{"formula": "In4Te2SeS", "sg": "Cm", "xc": "PBE+D3(BJ)", "remark": "without LO-TO splitting", "highest phonon wavenumber at q = 0 (without LO–TO splitting) [cm^-1]": 263}
{"formula": "In2Sc3N5 (indium scandium nitride)", "sg": "C2/m", "xc": "MACE-MPA-0 (machine-learned potential)", "remark": "without LO-TO splitting", "highest phonon wavenumber at q = 0 (without LO–TO splitting) [cm^-1]": 504}
{"formula": "BN", "sg": "P-6m2", "measured": "BN (hexagonal, P63/mmc): highest zone-centre phonon = 1370 cm⁻¹ (Lorentz oscillator parameters from literature infrared data)", "xc": "r²SCAN+rVV10", "remark": "without LO-TO splitting", "highest phonon wavenumber at q = 0 (without LO–TO splitting) [cm^-1]": 1367}
{"formula": "Cs4TiSe4", "sg": "P-43m", "xc": "DFT-PBEsol", "remark": "without LO-TO splitting", "highest phonon wavenumber at q = 0 (without LO–TO splitting) [cm^-1]": 328}